Task: estimate the GW (G0W0@HSE06) result for Ge2 In1 Sc1 Te5 (#156) (with the lattice vectors of ScGe2BiTe5).
Answer: calculated smallest direct gap 1.028 eV

Q: What does DFT (LDA) give for Ca1 Cl4 Sn1 (#12)?
A: The calculated smallest direct gap is 2.872 eV.

Measurements on Bi1 Cu1 O8 W2 (P1) at ambient pressure find a smallest direct gap of 1.91 eV (powder, UV-visible absorption).
Task: estimate the hybrid DFT (HSE06) result for Bi1 Cu1 O8 W2 (#1) (P = 10 GPa).
Answer: calculated smallest direct gap 1.383 eV

Task: estimate the HSE12s result for Cd1 O3 Zr1 (#148) (with the lattice vectors of NiZrO3).
Answer: calculated smallest direct gap 6.048 eV

Q: What does hybrid DFT (HSE06) give for Pt4 S7 Se3 Zr1 (#156) ((0001)-plane biaxial strain: +1.6%)?
A: The calculated smallest direct gap is 1.020 eV.

Q: What does DFT-PBEsol give for a 2D slab of Cl2 Mg1 (in-plane εxx = εyy = +1%)?
A: The calculated smallest direct gap is 5.997 eV.

Q: What does r2SCAN+rVV10 give for Ge5 Mg1 O6 (#99) (P = 3 GPa)?
A: The calculated smallest direct gap is 1.256 eV.

In experiments on Kr (solid, Fm-3m), the band gap is 11.7 eV.
Task: estimate the DD-r2SCANH result for hcp Kr.
Answer: calculated smallest direct gap 11.74 eV

Q: What does HSE06+D3 give for Pt1 S3 Se3 Sn2 (#156)?
A: The calculated smallest direct gap is 1.954 eV.

Task: estimate the hybrid DFT (HSE06) result for As1 Ba1 Cd1 F1 (#129) (-0.75% [001] uniaxial strain).
Answer: calculated smallest direct gap 1.650 eV and hole mass (harmonic mean over directions) 0.414 m_e

Q: What does rVV10 give for C10H10Br2N2 (#2)?
A: The calculated smallest direct gap is 1.098 eV.

Task: estimate the HSE06+D3 result for C4H16B5NO11 (#1) ((001)-plane biaxial strain: -0.75%).
Answer: calculated smallest direct gap 7.237 eV

Q: What does GW (G0W0@r2SCAN) give for HfZr2S6 (P-31m)?
A: The calculated smallest direct gap is 2.582 eV.

Task: estimate the hybrid DFT (HSE06) result for Mg4 Rb1 Sb3 (#123) (-1% [001] uniaxial strain).
Answer: calculated smallest direct gap 1.533 eV, hole mass (harmonic mean over directions) 0.531 m_e, energy relative to the unstrained cell 0.304 meV/atom and uniaxial stress, positive in tension -0.311 GPa

Task: estimate the DFT-PBEsol result for Ge1 O2 S2 Sr2 (#12).
Answer: calculated smallest direct gap 2.267 eV

Task: estimate the hybrid DFT (HSE06) result for Ca1 Ga2 Se2 Te2 (#66) (+3.6% equibiaxial strain in (001), other strain components zero).
Answer: calculated smallest direct gap 1.874 eV, hole mass (harmonic mean over directions) 0.567 m_e, energy relative to the unstrained cell 18.75 meV/atom and mean in-plane stress, positive in tension 2.663 GPa